α-MoB2 (space group P6/mmm), (11-20) surface, 4.5 Å film by r²SCAN => average DOS within approximately ±0.2 eV of the Fermi level 0.565 states/eV per atom
Sb4AsTe4Br (space group Cm) by PBE+D3(BJ) (remark: doubtful: the gap is so narrow that the bands may be inverted) => hole conductivity effective mass (directional harmonic mean) 0.192 m_e
aluminum arsenide (AlAs), neutral Al vacancy, 32-atom cell, Al-rich by MACE-MPA-0 (machine-learned potential) => E_f 3.34 eV
gallium phosphide (GaP), (0001) slab, about 13 Å thick, with In for the outermost Ga by GGA-PBE => mean distance to the closest neighbouring atom 2.347 angstrom, thickness between the outermost atoms 11.32 angstrom, distance from a substituted site to the nearest host atom in the film 2.603 angstrom
BaSr2MgGe2O8 (space group #164), F replacing O (2-fold site), 1 in 16 by GGA-PBE (remark: doubtful) => net μ_spin per cell 0.125 Bohr magnetons, maximum local spin moment 0.015 Bohr magnetons
GeSi2N4 (space group #11), (010) facet, 7.4 Å film by PBE0@PBE => computed lowest direct band-gap energy E_dir 3.011 eV
aluminum tin oxide (Al4SnO8) (space group #12), Pb replacing Al (6-fold site), 8.33% Pb by r²SCAN => net μ_spin per cell 1 Bohr magnetons, maximum local spin moment 0.147 Bohr magnetons
AgInTeSe (space group #25) by MACE-MPA-0 (machine-learned potential) => G_Hill 11.65 GPa, Young's modulus E in the Hill approximation 31.71 GPa, energy of mixing ΔE_mix (reference states: AgInTe2 and AgInSe2, both in space group P-4m2) 5.034 meV/atom, VRH Poisson's ratio 0.361, speed of sound (longitudinal, polycrystalline) 3.100 km s⁻¹, aggregate shear-wave velocity V_S 1.447 km s⁻¹
ZrNbCN (space group #160), (11-20) facet, 9.6 Å film by GGA-PBEsol => mean distance to the closest neighbouring atom 2.144 angstrom, film thickness (nucleus to nucleus) 7.963 angstrom, smallest interatomic separation 2.063 angstrom
trigonal Te (space group #152), (0001) facet, 8.0 Å film by HSE06+D3(BJ) => workfunction 4.82 eV; vs measured: Te (P3121): work function = 4.7 eV (contact potential)
BaSb2O6 (space group #162), neutral interstitial Sb, 27-atom cell, from the pure elements by GGA-PBE (remark: doubtful: it includes the strain energy of another functional's geometry) => E_f 4.59 eV
Ni3Sn4 (space group C2/m), (001) surface, 9.9 Å film by DFT-LDA => workfunction 4.57 eV
NiAs-type CrSb (space group #194) by SevenNet-l3i5 (machine-learned potential) => mean atomic volume 20.5 Å^3/atom; vs measured: volume = 19.88 Å³/atom (diffraction)
BiSbSe2Te (space group #160), As replacing Te, 1 in 7 by r²SCAN+D4 => computed max. energy gap near E_F 0.422 eV, computed gap between the highest occupied and lowest unoccupied levels 0.000 eV; vs measured: undoped BiSbSe2Te (alloy, R-3m): band gap = 0.16 eV (300 K, onset of infrared transmittance)
α-NaCoO2 by GGA-PBEsol => mean atomic volume 9.3 Å^3/atom
Co-Cu compound CoCu2 (space group #139), (001) facet, 16.5 Å film by DFT-LDA (remark: doubtful: it includes the strain energy of another functional's geometry) => surface energy 2.04 J/m^2
Ga2CS (space group #160) by GGA-PBEsol => electron effective mass 0.31 m_e
hexagonal Na3Sb (space group P63/mmc), (0001) surface, 9.5 Å film by GGA-PBEsol => computed electronic band gap 0.60 eV; vs measured: Na3Sb (hexagonal, P63/mmc): band gap = 1.1 eV (n-type photocathode)
Ta3VZr4C4N4 (space group #156), W replacing Ta, 1 in 6 by GGA-PBE => average DOS within approximately ±0.4 eV of the Fermi level 0.603 states/eV per atom
K6BiSbS8 (space group #8) by PET-OMat-S+D3(BJ) (machine-learned potential) => mean atomic volume 28.3 Å^3/atom
Ti-Mo-Al compound Ti2MoAl (space group #225), neutral Mo-on-Al antisite defect, 32-atom cell by GGA-PBEsol (remark: doubtful: the average over energy may be far from the value at the Fermi level itself, and can even change the other way) => average DOS within approximately ±0.4 eV of the Fermi level 0.766 states/eV per atom
ordered Mg0.5Zn0.5O (space group #156), neutral O vacancy (next to 3 Mg and 1 Zn), 36-atom cell by GGA-PBE => mean outward displacement of first-shell atoms from the defect site -0.057 angstrom, maximum host-atom displacement 0.318 angstrom
Au-Sn compound AuSn4 (space group #15) by r²SCAN+SOC => average DOS within approximately ±0.4 eV of the Fermi level 0.378 states/eV per atom
TaPtS3Se (space group #156), N replacing S (site 2 of 3), 1 in 12 by PET-MAD-S 1.6 (machine-learned potential) (remark: doubtful: it includes the strain energy of another functional's geometry) => energy of substitution 3.08 eV
Pt2Mo-type MoNi2, (001) facet, 3.8 Å film by GGA-PBEsol => surface energy 3.03 J/m^2
ZnGeN2 (space group #14), (010) facet, 15.9 Å film by GGA-PBEsol => conduction band minimum below the vacuum level 4.35 eV
ordered SnS1.25Se0.75 (space group #8) by GGA-PBE (remark: doubtful: it includes the strain energy of another functional's geometry) => E_form -0.27 eV atom⁻¹
gallium sulfide (Ga2S3) (space group #44) by MACE-MPA-0 (machine-learned potential) => mean atomic volume 23.0 Å^3/atom; vs measured: Ga2S3 (Cc): volume = 21.34 Å³/atom (294 K, diffraction)
C49 TiSi2 (space group Cmcm) by rev-vdW-DF2 => average DOS within approximately ±0.2 eV of the Fermi level 0.271 states/eV per atom
barium molybdenum sulfide (BaMoS4) (space group #88), (001) facet, 12.2 Å film by GGA-PBEsol => conduction band minimum below the vacuum level 4.60 eV
2H-MoTe2 (space group #194), 2D slab, 2 layers by GGA-PBE (remark: doubtful) => hole conductivity effective mass (directional harmonic mean) 5.869 m_e
Sn3GeC4 (space group Pm) by PET-OMat-S (machine-learned potential) => mean atomic volume 15.9 Å^3/atom